DFT results

Sc3Ga2N5 in I4/mmm, tetragonal, (110) slab, 6.6 Å film / PBEsol / ionization energy: 3.98 eV
SnGeSeTe in R3m, rhombohedral, (11-20) slab, 8.5 Å film / optB88-vdW / ionization energy: 5.03 eV
MgZnI4 in P2/m, monoclinic, ultrathin sheet, 1 layer / rev-vdW-DF2 / ionization energy: 6.40 eV
WMoO6 in Pm, monoclinic, ultrathin sheet, 1 layer / PBEsol (remark: doubtful) / ionization energy: 8.71 eV
Mg4ZnO5 in C2/m, monoclinic, (100) slab, 17.2 Å film / PBEsol / ionization energy: 4.32 eV
SiO2 in I41/amd, (100) surface, 5.3 Å film / r2SCAN / ionization energy: 7.12 eV; vs measured: SiO2 (amorphous): ionisation energy = 9.4 eV
rutile GeO2 in P42/mnm, (100) surface, 11.1 Å film / PBE+D3(BJ) / ionization energy: 8.14 eV
wurtzite AlAs, (11-20) slab, 16.2 Å film / MS2 / ionization energy: 5.59 eV; vs measured: AlAs (F-43m): ionisation energy = 6 eV
ZrSSe, ultrathin sheet / r2SCAN / ionization energy: 6.24 eV
MgCdZn2O4 in Amm2, orthorhombic, (010) slab, 7.9 Å film / PBEsol / ionization energy: 5.57 eV
InGaAlP3 in P3m1, trigonal, (11-20) slab, 5.9 Å film / MS2 / ionization energy: 5.68 eV
Sn3SSe5 in Cm, sheet, 1 layer / LDA (remark: doubtful) / ionization energy: 6.15 eV
In4GaSb5 in R3m, rhombohedral, (11-20) slab, 6.8 Å film / PBEsol / ionization energy: 4.61 eV
B2CS, ultrathin sheet / PBEsol (remark: doubtful) / ionization energy: 4.88 eV
Pb2SSe in P4/nmm, (100) surface, 6.4 Å film / r2SCAN / ionization energy: 4.69 eV
HgTe in F-43m, cubic, (110) slab, 4.7 Å film / PBEsol / ionization energy: 5.13 eV; vs measured: HgTe (F-43m): ionisation energy = 5.5 eV (photoelectric threshold)
zinc-blende InP in F-43m, (110) surface, 16.6 Å film / LDA / ionization energy: 5.33 eV; vs measured: ionisation energy = 5.85 eV ((110) face, photoemission)
CuPt-ordered In2PAs, (11-20) slab, 4.2 Å film / HSE06 / ionization energy: 5.61 eV
WMoSTe3 in Pmc21, sheet, 2 layers / LDA (remark: doubtful) / ionization energy: 4.50 eV
NbNO in I41md, (110) surface, 5.6 Å film / HSE06@PBE / ionization energy: 7.16 eV
wurtzite AlN in P63mc, (11-20) surface, 4.7 Å film / r2SCAN+D4 / ionization energy: 5.51 eV; vs measured: AlN (P63mc): ionisation energy = 9.5 eV (air-exposed epitaxial film, unchanged after sputter and anneal, synchrotron ARUPS)
cubic Na3SbS4, (001) slab, 7.1 Å film / LDA / ionization energy: 6.32 eV
BaTlSiH in P3m1, trigonal, (11-20) slab, 11.3 Å film / LDA / ionization energy: 3.92 eV
Cd2Zn2Se3Te in Cm, (010) surface, 8.4 Å film / PBE+D3 / ionization energy: 5.53 eV